DFT results

When monoclinic In₅GaSe₄S₂ [Cm] is calculated with PBE+D3(BJ), the volume is 27.5 Å³ per atom.
We ran PBE on monoclinic Na₃Pb₂ [C2/m] and found that its volume is 32.0 Å³ per atom.
We ran GFN1-xTB (tight binding) on zinc-blende Si₀.₅Ge₀.₅ [F4̄3m] and found that its volume is 23.1 Å³ per atom.
In experiments on KSnAs (P63mc), the volume is 31.21 Å³/atom (diffraction). When hexagonal KSnAs [P6₃mc] is calculated with r2SCAN, the volume is 31.7 Å³ per atom.
Experiment gives Li2CO3 (C2/c) a volume of 9.74 Å³/atom (diffraction). When monoclinic Li₂CO₃ is calculated with PBE, the volume is 10.1 Å³ per atom.
We ran MACE-MPA-0 (machine-learned potential) on monoclinic CdHfRe₂Fe₂ [Pm] and found that its volume is 15.6 Å³ per atom.
When tetragonal CaFe₂PAs [I4mm] is calculated with PBE, the volume is 15.5 Å³ per atom.
We ran SevenNet-0 (machine-learned potential) on Ag2IBr [P4/mmm] and found that its volume is 27.2 Å³ per atom.
We ran Stillinger-Weber (force field) on trigonal Hg₃S₂Te [P3m1] and found that its volume is 27.6 Å³ per atom.
When hexagonal ZrS₂ [P6₃/mmc] is calculated with PBE+D3(BJ), the volume is 21.5 Å³ per atom.
When InGaN2 [R-3m] is calculated with SevenNet-0 (machine-learned potential), the volume is 11.6 Å³ per atom.
We ran MACE-MPA-0+D3(BJ) (machine-learned potential) on SeS5 [C2] (remark: doubtful: it relaxed to a cell whose proportions differ from the given one's by over 8%) and found that its volume is 27.4 Å³ per atom.
In the lab, Si (Fd-3m) shows a volume of 20.02 Å³/atom (298 K, diffraction). When Si [C2/m] is calculated with PBEsol, the volume is 20.9 Å³ per atom.
When MnCu2 [P-3m1] is calculated with MACE-MPA-0 (machine-learned potential), the volume is 12.5 Å³ per atom.
We ran r2SCAN on orthorhombic Pd₃PtS₄ [Fmmm] and found that its volume is 18.8 Å³ per atom.
We ran revPBE on monoclinic GaAlO₃ [Cm] and found that its volume is 10.5 Å³ per atom.
When Sr2ZrTiO6 [I4/m] is calculated with PBE, the volume is 13.2 Å³ per atom.
Experiment gives SrZn2Sb2 (P-3m1) a volume of 27.06 Å³/atom (diffraction). We ran PBEsol on trigonal SrZn₂Sb₂ [P3̄m1] and found that its volume is 26.5 Å³ per atom.
When orthorhombic ordered In₀.₅Ga₀.₅As₀.₅Sb₀.₅ [Pmn2₁] is calculated with PET-MAD-S 1.6 (machine-learned potential), the volume is 28.4 Å³ per atom.
We ran PBEsol on In8Ga2PNAs8 [C2] and found that its volume is 25.2 Å³ per atom.
We ran PBEsol on rhombohedral MnCo₃Si₄ [R3] and found that its volume is 10.8 Å³ per atom.
Experiment gives GeO2 (P42/mnm) a volume of 9.23 Å³/atom (diffraction). When hexagonal GeO₂ [P6₃/mmc] is calculated with PET-MAD-S 1.6 (machine-learned potential), the volume is 20.6 Å³ per atom.
We ran PBEsol on MgCdZn2Se4 [Cm] and found that its volume is 24.6 Å³ per atom.
Experimentally, CuInO2 (R-3m) has a volume of 13.60 Å³/atom (diffraction). When 2H-CuInO₂ is calculated with MACE-MPA-0+D3(BJ) (machine-learned potential), the volume is 14.0 Å³ per atom.